First-principles data

When ZrTiPd2Si2 in R3m is calculated with LDA, the conduction-band effective mass is 0.88 m0. When orthorhombic Ti$_{6}$AlSn in Pmm2 is calculated with PBEsol+DMFT, the largest persistent d-electron local moment in the paramagnet is 0.227 Bohr magnetons, the maximum equal-time d-shell moment is 1.685 Bohr magnetons and the ratio of the quasiparticle effective mass to the band mass is 1.264. We ran r2SCAN on hexagonal Ti$_{5}$Ge$_{3}$C in P6$_{3}$/mcm and found that its density ρ is 5.997 g/cm3, its ⟨d$_{NN}$⟩ is 2.428 Å, its a-axis length is 7.536 Å, its length of lattice vector c is 5.284 Å and its average distance from the C site to its 6 nearest neighbors is 2.158 Å. When rhombohedral BeCd$_{4}$S$_{5}$ in R3m is calculated with r2SCAN, the conduction-band effective mass is 0.19 m0. When tetragonal ordered Hf$_{0.25}$Zr$_{0.25}$Ti$_{0.5}$CuSi$_{2}$ in I4mm is calculated with r2SCAN, the volume is 14.4 Å³/atom. When trigonal TaSiGe in P3$_{1}$12 is calculated with HSE06, the volume is 15.2 Å³/atom. When rhombohedral CaSc$_{2}$FeO$_{6}$ in R$\bar{3}$ is calculated with PET-OMat-S (machine-learned potential), the C$_{11}$ is 234.6 GPa, the C$_{12}$ is 93.21 GPa, the C$_{13}$ is 34.35 GPa, the C$_{33}$ is 200.5 GPa and the C$_{44}$ is -47.44 GPa. We ran AM05 on hexagonal ZrCr$_{2}$AlC$_{2}$ in P6$_{3}$/mmc (remark: doubtful: it includes the strain energy of another functional's geometry) and found that its E$_{f}$ is -0.27 eV/atom. We ran rSCAN on tetragonal CaCu$_{2}$GeS$_{4}$ in I$\bar{4}$2m and found that its calculated energy gap is 1.61 eV. We ran MS1 on orthorhombic BaTeBr in Immm (remark: doubtful) and found that its hole effective mass (harmonic mean over directions) is 1.063 m0. When cubic SiCl$_{4}$ in I$\bar{4}$3m (pressurized to 1.5 GPa) is calculated with DD-r2SCANH, the calculated energy gap is 9.47 eV. In experiments on PbS (Fm-3m), the volume is 25.91 Å³/atom (150 K, diffraction). We ran LDA on PbS in Amm2 and found that its volume is 27.0 Å³/atom. When tetragonal Ni$_{5}$MgAs in P4/mmm is calculated with PBEsol, the density of states within about 0.2 eV of the Fermi energy is 0.930 states/eV per atom. We ran PBEsol on Pd3Pt2Ni3 in R3m and found that its net spin moment is 0.46 μB/atom. We ran PET-OMAD-S (machine-learned potential) on triclinic Cu$_{2}$HgSiS$_{2}$TeSe in P1 (under biaxial strain of -1.5% in the (001) plane) and found that its volume is 21.3 Å³/atom. When tetragonal Ti$_{4}$CuNi in P4/mmm (pressurized to 8 GPa) is calculated with HISS, the density of states within about 0.2 eV of the Fermi energy is 0.451 states/eV per atom.